Calculated properties

| crystal | symmetry | case | experimental value | functional | remark | calculated E_gap [eV] |
|---|---|---|---|---|---|---|
| Ca7CuV8O16 | C2 | - | - | HSE06 | - | 1.6 |
| LaSeS₅ | P1, triclinic | - | - | HSE06 | - | 1.9 |
| ZnCa₅O₆ | C2/m, monoclinic | - | - | r2SCAN+rVV10 | - | 3.9 |
| spinel Cr₂MgO₄ | - | - | Cr2MgO4 (Fd-3m): band gap 3.47 eV (nanostructure, UV-vis absorbance) | HSE06 | - | 4.8 |
| InScSe₂ | R3̄m, rhombohedral | start: HSE06 | - | GW (G0W0@HSE06) | - | 0.9 |
| elpasolite GdNaCs₂Br₆ | - | - | - | HSE06 | - | 5.3 |
| ZrSe₂ | R3̄m, rhombohedral | - | ZrSe2 (P-3m1): band gap 1.2 eV | HSE06 | - | 1.0 |
| Zn₈Ge₈Te₇SeO₄₈ | P312, trigonal | - | - | r2SCANh | - | 3.7 |
| Zr₂Mg₃O₇ | I4/mmm, tetragonal | - | - | evGW0 | - | 2.8 |
| Ca2Ag2Hg | P4/mbm | - | - | r2SCAN+rVV10 | - | 0.0 |
| 4H-GaSe | - | - | GaSe (P63mc): band gap 3.5 eV (film, 1 layer, 77 K, scanning tunnelling spectroscopy) | HSE06+D3 | - | 1.7 |
| Al₂ZnGeN₄ | I4̄2m, tetragonal | - | - | HSE06+D3 | - | 4.4 |
| Ag₃AsSe₃ | R3c, rhombohedral | - | - | HSE06 | - | 1.3 |
| NbO₅As | P4/n, tetragonal | - | - | HSE06 | - | 4.7 |
| Ga₂Zn₂Tb | I4/mmm, tetragonal | - | - | r2SCAN | 4f levels left out | 0.0 |
| InCuSiTe₄ | I4̄, tetragonal | - | - | HSE06 | - | 1.9 |
| Tl₃CO₃F | P6₃/m, hexagonal | - | - | HSE06 | - | 3.6 |
| Nb₂CaO₆ | Fm3̄m, cubic | - | - | HSE06 | - | 2.9 |
| GeSiTe₃ | P2₁/c, monoclinic | - | - | r2SCAN | - | 1.4 |
| PrSbO₄ | P2₁/c, monoclinic | - | - | HSE06 | 4f levels left out | 4.1 |
| CoNiCa₂N₂ | Pmmm, orthorhombic | - | - | r2SCAN | - | 0.1 |
| Ge₂₃O₄₈C | C2, monoclinic | - | - | r2SCANh | - | 5.0 |
| Nb₇RuLi₂₄O₂₈ | P1, triclinic | - | - | r2SCAN | - | 0.6 |
| Sc₁₅MnMg₈O₃₂ | C2/m, monoclinic | - | - | PBE0 | - | 3.9 |
| beta-FeBiO₃ | Pnma, orthorhombic | - | - | HSE06 | - | 2.9 |
| TiNa₄O₄ | P1̄, triclinic | - | - | HSE06 | - | 4.9 |
| Ga2GeTe | I-42d | - | - | HSE06 | - | 1.0 |
| In₂AgI₃ | Pnma, orthorhombic | - | - | HSE06 | - | 2.4 |
| Zr₂Sr₃O₇ | I4/mmm, tetragonal | - | - | HSE06 | - | 4.8 |
| Ti₁₁Ba₂O₂₄ | P1̄, triclinic | - | - | HSE06 | - | 4.2 |
| AgCdInPo3 | Cm | - | - | HSE06 | - | 0.0 |
| HfSe₂S | P2₁/m, monoclinic | - | - | HSE06 | - | 1.1 |